## C4 Ge3 Si5 (#6)
PET-MAD-S 1.6 (machine-learned potential) results
V/N: 13.6 Å3/atom

## Zn2NCl (R3m), sheet, 3 layers
PBEsol+D3(BJ) results
remark: doubtful: the k-mesh, or the interpolation on it, may be too coarse
work function φ: 3.66 eV

## Al6 Ni1 Ru1 (#187)
DFT-r2SCAN results
electronic DOS in a window of about ±0.2 eV centered on the Fermi energy: 0.309 states/eV per atom

## Al1 N2 Sc1 (#166), (10$\bar{1}$0) facet, slab thickness = 5.3 Å
DFT-PBEsol results
nearest-neighbor distance averaged over all atoms: 1.902 Å
slab thickness between the outermost nuclei: 5.865 Å
minimum interatomic distance: 1.784 Å

## H4Pb2CuO4Cl2 (P4mm), neutral Cl vacancy (4-fold site), 26-atom cell
PBE+U results
net spin magnetization integrated over the cell: 1 Bohr magnetons
maximum atom-resolved spin moment: 0.408 Bohr magnetons

## Ge1 N8 Si2 Sn3 (#6)
DFT-PBEsol results
lattice parameter along the a axis: 8.286 Å
b-axis lattice constant: 3.180 Å
unit-cell parameter c: 8.369 Å
mass density: 5.166 g/cc
nearest-neighbor distance averaged over all atoms: 1.838 Å
angle between the a and c axes of the conventional cell: 119.5 °

## C1 Hf1 Mo1 N1 (#156), neutral vacant Hf site ($\mathrm{Va_{Hf}}$), relative to the pure elements, supercell of 36 atoms
r2SCAN+SOC results
remark: doubtful: it includes the strain energy of another functional's geometry
defect formation enthalpy ΔH$_f$: 2.56 eV

## Pt1 Se8 Sn3 (#10), neutral interstitial Li ($\mathrm{Li_{i}}$), relative to the pure elements, supercell of 24 atoms
PET-MAD-S 1.6 (machine-learned potential) results
remark: doubtful: it includes the strain energy of another functional's geometry
defect formation enthalpy ΔH$_f$: -1.74 eV

## epsilon-hafnium dihydride (#139), (100) facet, slab thickness = 6.9 Å
DFT-r2SCAN results
remark: doubtful: it includes the strain energy of another functional's geometry
surface energy per unit area: 2.02 J/m^2

## As3 In4 N1 (#160), (11$\bar{2}$0) facet, slab thickness = 4.1 Å
DFT (LDA) results
nearest-neighbor distance averaged over all atoms: 2.370 Å
slab thickness between the outermost nuclei: 2.938 Å
minimum interatomic distance: 2.054 Å

## Si4 Ta1 Ti3 (#47)
DFT-r2SCAN results
electronic DOS in a window of about ±0.4 eV centered on the Fermi energy: 0.533 states/eV per atom

## Ga1 S1 Sb1 Se2, two-dimensional structure
DFT-PBE results
valence band maximum below the vacuum level: 5.49 eV

## S2 W1 Zr1 (#25)
DFT-PBE results
lattice parameter along the a axis: 3.299 Å
b-axis lattice constant: 3.387 Å
unit-cell parameter c: 5.747 Å

## orthorhombic germanium selenide, two-dimensional structure, 3 ML
HSE06@PBE results
valence band maximum below the vacuum level: 4.82 eV
experiment: GeSe (orthorhombic layered, Pnma): ionisation energy 5.48 eV (XPS)

## Ba1 Bi1 Cd2 Sb1 (#156)
SevenNet-l3i5 (machine-learned potential) results
lowest optical phonon frequency at Γ (imaginary shown as negative): 29.17 cm^-1

## L12 Fe$_3$Ge, (111) facet, slab thickness = 8.3 Å
DFT-PBEsol results
magnetic moment per atom: 1.66 μB per atom

## Cd1 Hg1 S1 Se1 (#160), neutral interstitial H ($\mathrm{H_{i}}$), relative to the pure elements, supercell of 28 atoms
DFT (LDA) results
defect formation enthalpy ΔH$_f$: 1.02 eV

## ScVAl2 (Pmmm), (110) surface, 9.1 Å film
DFT-PBEsol results
nearest-neighbor distance averaged over all atoms: 2.620 Å
slab thickness between the outermost nuclei: 7.507 Å
minimum interatomic distance: 2.422 Å

## InGaSe2 (P-3m1), sheet, 3 layers
PBE+D3(BJ) results
nearest-neighbor distance averaged over all atoms: 2.572 Å
thickness excluding van der Waals radii: 21.54 Å
mean interlayer distance: 8.208 Å

## CoAg2Cu (C2/m), (010) surface, 6.7 Å film
PW91 results
remark: doubtful: it includes the strain energy of another functional's geometry
surface energy per unit area: 1.17 J/m^2

## aluminum tantalate (#12), (110) facet, slab thickness = 3.6 Å
HSE06@PBE results
computed minimum direct band gap: 5.997 eV

## Ge2 Se1 Te1 (#11), two-dimensional structure, 2 ML
DFT (LDA) results
computed VBM–CBM gap: 0.16 eV

## Ti6CN5 (Cmmm), neutral B interstitial, 24-atom cell
WC results
electronic DOS in a window of about ±0.4 eV centered on the Fermi energy: 0.386 states/eV per atom

## C3 Hf1 Ta2 (#164)
DFT-PBE results
electronic DOS in a window of about ±0.4 eV centered on the Fermi energy: 0.286 states/eV per atom

## N2 Nb1 Zr1 (#156), neutral antisite Zr on the Nb sublattice ($\mathrm{Zr_{Nb}}$), relative to the pure elements, supercell of 36 atoms
DFT-PBEsol results
defect formation enthalpy ΔH$_f$: -1.08 eV

## 3R-NbSe2 (R3m), sheet, 2 layers
DFT (LDA) results
work function φ: 5.81 eV
experiment: NbSe2 (P63/mmc): work function 5.9 eV

## Ge2 Si1 Sn3 (#156)
GFN1-xTB (tight binding) results
polycrystalline shear modulus in the Voigt-Reuss-Hill approximation: 23.46 GPa
E$_{Hill}$: 63.08 GPa
C11: 101.5 GPa
C12: 54.78 GPa
C13: 46.68 GPa
C33: 108.8 GPa

## Mg2SnGeO6 (R3), neutral Sn vacancy, 40-atom cell, from the pure elements
PET-OMat-S (machine-learned potential) results
defect formation enthalpy ΔH$_f$: 9.82 eV

## disilicon carbide (#44), (100) facet, slab thickness = 9.7 Å
PET-MAD-S 1.6 (machine-learned potential) results
surface energy per unit area: 1.79 J/m^2

## Ga2AlAs2Sb (I-4m2), (100) surface, 6.3 Å film
vdW-DF-cx results
valence band maximum below the vacuum level: 4.74 eV

## Bi1 Sb1 Te3 (#11)
PBE+D3(BJ) results
remark: doubtful: the gap is so narrow that the bands may be crossed or inverted
computed VBM–CBM gap: 0.07 eV

## Cd2SbTaAs4 (Pmm2), Si substituting for As (next to 2 Cd and 2 Sb), 1 in 16
rev-vdW-DF2 results
computed HOMO-LUMO gap: 0.000 eV